WC run on hexagonal InTaS₂ in P6̄m2, hexagonal, +2.4% uniaxial strain along [0001], other dimensions held finished: calculated bandgap = 0.00 eV
HSE run on rhombohedral GaBiSbInO₆ in R3, rhombohedral, at 2 GPa finished: calculated bandgap = 4.32 eV
r²SCAN+rVV10 run on AcZn2PN4 in I-42m finished: calculated bandgap = 1.87 eV
HSE run on MgCuP in F-43m finished: calculated bandgap = 1.60 eV
PBEsol0 run on rhombohedral Al₂In₅As₅P₂ in R3m, rhombohedral finished: calculated bandgap = 1.60 eV
HSE run on trigonal K₂Rb₃CsAs₂ in P3m1, trigonal, -1% uniaxial strain along [0001] finished: calculated bandgap = 0.54 eV
SOGGA11-X run on AuCOBr in Pmn21, on the lattice of CuCOBr finished: calculated bandgap = 5.32 eV
HSE run on Mg3ZnGe2O8 in P-3m1 finished: calculated bandgap = 4.79 eV
GGA-PBEsol run on triclinic Hg₂CdMg₃Se₂Te₄ in P1, triclinic (remark: doubtful: it relaxed to a cell whose proportions differ from the given one's by over 8%) finished: calculated bandgap = 0.82 eV
HSE run on triclinic SnB₂ZrS₃O₃ in P1, triclinic finished: calculated bandgap = 2.91 eV
DD-r²SCANH run on Cs2KMoCl6 in Fm-3m finished: calculated bandgap = 5.97 eV
HSE run on tetragonal SnAlRu₂ in P4/mmm, tetragonal finished: calculated bandgap = 0.00 eV
PBE0 run on orthorhombic B₄P₃Sb in Amm2, orthorhombic, +0.75% uniaxial strain along [100] finished: calculated bandgap = 1.90 eV
LDA+SOC run on Ni2CuIn in P4/mmm finished: calculated bandgap = 0.00 eV
TASK run on tetragonal P₃S₃O₂ in I4/mmm, tetragonal finished: calculated bandgap = 0.00 eV
SOGGA run on triclinic TaSb₂ in P1̄, triclinic finished: calculated bandgap = 0.00 eV [expt.: TaSb2 (C2/m): band gap = 0 eV (a metal, no gap)]